1. C1 O5 Y2 (Cmcm): r2SCAN+D4 cell volume per atom 12 Å³/atom
2. Ho1 Zn2 (Imma): r2SCAN cell volume per atom 19 Å³/atom [experimental value: volume 19.98 Å³/atom (diffraction)]